1. YRhZn4 (space group F-43m): r²SCAN r2SCAN gap without the coupling 0.40 eV
2. rhombohedral Cs3AuS2 (space group R-3c): r²SCAN r2SCAN gap without the coupling 2.63 eV
3. CaMgVO4F (space group C2/c): r²SCAN r2SCAN gap without the coupling 4.23 eV
4. Li3N (space group P6/mmm): r²SCAN r2SCAN gap without the coupling 1.48 eV [measured: band gap = 2.18 eV (hexagonal alpha-Li3N, single crystal, optical measurement)]
5. tetragonal Cs5Br4F (space group I4): r²SCAN r2SCAN gap without the coupling 4.93 eV
6. monoclinic K6OI2Cl2 (space group C2/m): r²SCAN r2SCAN gap without the coupling 2.23 eV
7. tetragonal Cs2Yb2BiAs (space group P4mm): r²SCAN r2SCAN gap without the coupling 0.17 eV
8. hexagonal indium(III) telluride (In2Te3) (space group P61): r²SCAN r2SCAN gap without the coupling 1.16 eV [measured: In2Te3 (sphalerite, high-temperature, F-43m): band gap = 1.0 eV (298 K, approximate)]
9. tetragonal SrSnF4 (space group P4/mmm): r²SCAN r2SCAN gap without the coupling 3.33 eV
10. monoclinic K2Cd3Br8 (space group C2/m): r²SCAN r2SCAN gap without the coupling 3.59 eV
11. triclinic C16H12FNO3 (space group P-1): r²SCAN r2SCAN gap without the coupling 2.65 eV
12. triclinic C8H8N6O3 (space group P-1): r²SCAN r2SCAN gap without the coupling 2.76 eV
13. monoclinic SrHfGeO5 (space group C2/c): r²SCAN r2SCAN gap without the coupling 4.35 eV
14. triclinic C24H12I4N2 (space group P-1): r²SCAN r2SCAN gap without the coupling 1.36 eV
15. Bi4HgS7 (space group Cm): r²SCAN r2SCAN gap without the coupling 1.14 eV
16. triclinic KAgHgBr6 (space group P1): r²SCAN r2SCAN gap without the coupling 1.81 eV